Computed values

r2SCAN meta-GGA run on Mn-Ni-Sn compound MnNiSn [P63/mmc], (10-10) surface plane, 11.2 Å slab finished: near-Fermi-level density of states (DOS, window half-width ≈ 0.2 eV) = 0.572 states/eV per atom, spin polarization ratio near the Fermi energy = -31.65 %, largest local spin magnetic moment μ_spin = 4.097 μ_B
HSE06 hybrid DFT run on Nb2WGe6 (niobium tungsten germanide) [C222] finished: formation enthalpy = -0.23 eV/atom
PET-OMat-S (machine-learned potential) run on Y3Pd2Ga3Ge (yttrium palladium gallium germanide) [P-62m] finished: elastic modulus C44 = 33.61 GPa, VRH Poisson's ratio = 0.325, longitudinal sound velocity vl (polycrystalline) = 4.172 km/s, polycrystalline transverse sound velocity = 2.125 km/s, Debye temperature ΘD from the average sound velocity = 259.8 K
SevenNet-l3i5 (machine-learned potential) run on La-Pd-Zn compound LaPd4Zn8 [C2/m], Cd_Zn (14-fold site), 1-in-16 replacement finished: substitution energy E_sub = 0.18 eV
DSH run on chalcopyrite AgInS2 [I-42d] finished: calculated widest gap in the density of states around EF = 1.958 eV, calculated occupied-unoccupied gap = 1.958 eV [experiment: band gap 1.87 eV (300 K)]
HSE06 hybrid DFT run on Cs2MnCl6 (cesium manganese chloride) [Fm-3m], (1 1 0) surface plane, 10.7 Å slab finished: mean nearest-neighbor separation = 2.572 Å, slab thickness between the outermost nuclei = 10.46 Å, closest atom–atom distance = 2.258 Å
r2SCAN meta-GGA run on In5GaNAs5 [P1], neutral V_As (site 4 of 5), 24 atoms/cell finished: mean outward NN displacement Δr around the defect = -0.084 Å, largest host-atom relaxation distance = 0.532 Å
PET-OMAD-S (machine-learned potential) run on ScPd6PbGe (scandium palladium lead germanide) [P-6] finished: formation enthalpy = -0.50 eV/atom